First-principles data

r²SCAN run on monoclinic FeCoSn₂ (P2/m) finished: largest atomic moment = 2.83 μB, magnetisation = 0.00 T, size of the spin polarisation at Fermi level = 0.00 %, lead of parallel spins over the best other order = -23 meV per magnetic atom
r²SCAN run on tetragonal Nb₄FeP (I422) finished: largest atomic moment = 1.84 μB, magnetisation = 0.00 T, size of the spin polarisation at Fermi level = 0.00 %, lead of parallel spins over the best other order = -47 meV per magnetic atom
r²SCAN run on orthorhombic V₂Cr₂C₃ (Cmcm) finished: largest atomic moment = 1.47 μB, magnetisation = 0.00 T, size of the spin polarisation at Fermi level = 0.00 %
GGA-PBEsol run on tetragonal Bi₂CuO₄ (copper bismuth oxide) (P4/ncc) finished: largest atomic moment = 0.50 μB, magnetisation = 0.00 T, lead of parallel spins over the best other order = -26 meV per magnetic atom; vs experiment: ordered moment 0.85 μB (for Cu, by neutron diffraction)
r2SCAN0 run on MnHf7O16 (P1) (remark: the magnetic order is undecided) finished: largest atomic moment = 2.67 μB, magnetisation = 0.13 T, lead of parallel spins over the best other order = 0.0 meV per magnetic atom
r2SCAN+rVV10 run on FeAu3In20Se32 (C2) (remark: the magnetic order is undecided) finished: largest atomic moment = 3.07 μB, magnetisation = 0.02 T, size of the spin polarisation at Fermi level = 64 %, lead of parallel spins over the best other order = -1 meV per magnetic atom
r²SCAN run on C15 LuFe2 (Fd-3m) finished: largest atomic moment = 2.51 μB, magnetisation = 0.92 T, size of the spin polarisation at Fermi level = 74 %, lead of parallel spins over the best other order = 82 meV per magnetic atom; vs experiment: ordered moment 1.7 μB (C15 cubic Laves, for Fe, neutron diffraction), saturation moment per atom 1 μB (upper end of the range 2.85-3.00 quoted from two earlier measurements)
HSE run on Ca7MnV8O16 (C2) finished: largest atomic moment = 4.25 μB, magnetisation = 0.16 T, lead of parallel spins over the best other order = -140 meV per magnetic atom
HSE run on FeSiAsO6 (P-31c) finished: largest atomic moment = 4.14 μB, magnetisation = 0.00 T, lead of parallel spins over the best other order = -18 meV per magnetic atom
r²SCAN run on tetragonal FeCo₂ (I4/mmm) finished: largest atomic moment = 2.99 μB, magnetisation = 2.27 T, size of the spin polarisation at Fermi level = 57 %, lead of parallel spins over the best other order = 239 meV per magnetic atom
r2SCAN+rVV10 run on Sr7In3N2 (Cmmm) finished: largest atomic moment = 0.21 μB, magnetisation = 0.00 T, size of the spin polarisation at Fermi level = 0.00 %, lead of parallel spins over the best other order = -18 meV per magnetic atom
r²SCAN run on tetragonal FeGa₂Se₄ (I4̄) finished: largest atomic moment = 3.35 μB, magnetisation = 0.00 T, lead of parallel spins over the best other order = -5 meV per magnetic atom